First-principles data

According to PBEsol, a neutral fluorine vacancy (site 2 of 2) in tetragonal Li2MnF6 (space group P4_2/mnm, #136) (36 atoms/cell) has a mean outward relaxation of the nearest neighbours around the defect of 0.186 Å and a largest displacement magnitude among host-lattice atoms of 0.300 Å.

At the HSEsol level, an ultrathin sheet of Cr2BrCl5 (remark: doubtful) shows an ionization energy of 7.99 eV.

At the LDA level, an ultrathin sheet of 3R-MoS2 (space group R3m, #160) (number of layers: 2) (remark: doubtful) shows an ionization energy of 5.54 eV. In the lab, MoS2 (2H monolayer, P63/mmc) shows an ionisation energy of 6.02 eV (monolayer, UPS).

According to SevenNet-0 (machine-learned potential), a neutral C interstitial in ZrVN2 (space group P-3m1) (under -4.5% of biaxial strain in the (0001) plane (on the ordered crystal's own axes), 36-atom cell, from the pure elements) has an energy of formation of 3.72 eV.

According to PBEsol, In2Ga3AlSb5As (space group Cm) has a theoretical band gap of 0.00 eV.

According to r2SCAN, an orthorhombic LiC(010) slab (space group Immm, #71) (12.0 Å thick layer) has a theoretical band gap of 3.09 eV.

According to PBE+D3(BJ), gold at the cadmium position in cubic Li2CdPb (space group Fm-3m, #225) (1 of 8 replaced) (remark: doubtful) has an electronic DOS in a window of about ±0.4 eV centered on the Fermi energy of 0.283 states/eV per atom.

At the EAM (force field) level, a 4H hexagonal Ag(0001) slab (4.7 Å thick layer) shows a surface formation energy of 0.86 J/m^2. As measured, Ag (Fm-3m) has a mean surface energy of 1.14 J/m² (crystal-vapour).

According to PBEsol, a neutral tellurium vacancy in a sheet of InGaSeTe (36 atoms/cell) (remark: doubtful) has an ionization energy of 5.22 eV.

At the PBE+D3(BJ) level, a zinc-blende InSb(110) slab (space group F-43m, #216) (9.4 Å thick layer) (remark: doubtful: it includes the strain energy of another functional's geometry) shows a surface formation energy of 0.52 J/m^2.

According to PBEsol, a neutral Ge-on-Si antisite in GeSiO4 (space group P-421m) (24-atom cell) has a theoretical max. energy gap near EF of 2.904 eV and a theoretical occupied-unoccupied gap of 2.904 eV.

At the MACE-MPA-0 (machine-learned potential) level, the (0001) surface of CO2 (space group P3121) (4.6 Å film) shows a surface formation energy of -1.04 J/m^2.